At the revTPSS level, a B_i^0 center in ZrNb3C4 (space group R-3m, #166) (32-atom host supercell, chemical potentials taken from the elemental phases) (remark: doubtful: it includes the strain energy of another functional's geometry) shows a formation energy of 3.08 eV.
According to HSEsol, CaTlScN2 (11-20) (space group R3m, #160) (6.8 Å thin film) has a calculated Eg (direct) of 2.101 eV.
At the DFT (PBEsol) level, Y2Sc3N5 (110) (space group I4/mmm, #139) (9.3 Å thin film) shows a vacuum work function of 3.25 eV.
At the PBE0 level, Sc2InAlN4 (11-20) (space group R-3m, #166) (4.7 Å thin film) shows a calculated bandgap energy of 1.91 eV.
At the rev-vdW-DF2 level, a 2D sheet of orthorhombic germanium monosulfide (layer count 2) shows a directional harmonic mean hole mass ⟨1/mh*⟩⁻¹ of 1.394 m₀.
According to PET-OMAD-S (machine-learned potential), TaRu3 (111) (space group Pm-3m, #221) (4.5 Å thin film) has a surface energy of 2.45 J m-2.
According to DFT (PBE), the (010) surface of InS (indium monosulfide) (space group Pnnm, #58) (16.0 Å thin film) has a vacuum work function of 4.43 eV.
At the DFT (PBE) level, ScCrC2 (11-20) (space group P6_3/mmc, #194) (4.9 Å thin film) (remark: doubtful) shows a vacuum work function of 3.54 eV.
At the DFT (PBEsol) level, an Al_Sn center in a sheet of SnSb2Te4 (in-plane εxx = εyy = +1%, 1/4 substitution) (remark: doubtful: the moment doesn't fit the electron count, so bands are partly filled on this k-mesh) shows a calculated energy of the lowest unoccupied state relative to the highest occupied state of 0.000 eV.
At the r2SCAN+D3(BJ) level, a 2D sheet of CdSn5O6 (space group Pmm2, #25) (layer count 2) (remark: doubtful) shows an electron affinity (EA) of 3.25 eV.
At the DFT (PBEsol) level, TaNbC2 (11-20) (space group P-6m2, #187) (3.7 Å thin film) shows a mean NN distance of 2.085 angstrom, a geometric slab thickness excluding atomic radii of 2.944 angstrom and a minimum interatomic distance of 2.000 angstrom.
At the AM05 level, MnPdGe (space group P-62m, #189) shows a net spin moment of 1.11 μB per atom. Experimentally, it has a saturation moment per atom of 1.167 μB (powder, 6 K, saturation magnetization).
At the DFT-LDA level, Mg2Y4Ni2CuAg (space group Amm2, #38) shows a formation energy from the elements of -0.35 eV atom⁻¹.
According to DFT (r2SCAN), SnSi5 (space group Imm2, #44) has a directional harmonic mean hole mass ⟨1/mh*⟩⁻¹ of 0.196 m₀.
At the DFT (PBEsol) level, Th3Co3SnPb2 (space group Amm2, #38) shows a DOS near EF (about ±0.4 eV) of 0.515 states/eV per atom and an enthalpy of mixing ΔH_mix from the P-62m end members ThCoSn and ThCoPb of -4.283 meV atom⁻¹.
According to DFT-LDA, C14 HfAl2 (space group P63/mmc) has a DOS near EF (about ±0.4 eV) of 0.363 states/eV per atom.
At the DFT-LDA level, In3P2As (11-20) (space group P3m1, #156) (6.4 Å thin film) (remark: doubtful: it includes the strain energy of another functional's geometry) shows a surface energy of 0.76 J m-2.
At the DFT-LDA level, NiAs-type SnCu (10-10) (10.7 Å thin film) shows a vacuum work function of 4.46 eV.
According to DFT-LDA, beta-nickel monoaluminide (110) (6.1 Å thin film) has a vacuum work function of 4.85 eV. In the lab, it shows a work function of 4.81 eV (CsCl structure (B2), (110) face, photoemission low-energy cutoff).
At the HSE06@PBE level, the (110) surface of stishovite (silica) (14.8 Å thin film) shows a calculated bandgap energy of 6.00 eV. In the lab, bulk SiO2 (P42/mnm) shows an optical gap of 8.75 eV (single crystal, 290 K, optical absorption threshold).
At the SCAN level, a 2D sheet of 24H-cadmium iodide (layer count 3) shows a calculated bandgap energy of 2.72 eV. When bulk CdI2 (phase not stated) is measured, the band gap is 3.48 eV.
At the DFT-LDA level, SrCaPbSnO6 (space group Cm, #8) (remark: doubtful: it includes the strain energy of another functional's geometry) shows a formation energy from the elements of -2.29 eV atom⁻¹.
At the r2SCAN+D3(BJ)-ATM level, Li2VAlO4 (space group Pmmn) shows a largest atomic spin magnetic moment of 1.448 μB.
According to DFT (PBE), a neutral Al interstitial in Ti4InAlN2 (space group P-6m2) (32-atom cell) has a max. displacement of host atoms of 1.686 angstrom.